orthorhombic iron monoboride (Cmcm, no. 63)
functional: HSE06 hybrid DFT
remark: doubtful
atomic volume: 8.5 Å³/atom
lab value: FeB (Pnma): volume 8.23 Å³/atom (300 K, diffraction)

trigonal MoGeC2 (P3m1, no. 156)
functional: MACE-MPA-0 (machine-learned potential)
atomic volume: 12.2 Å³/atom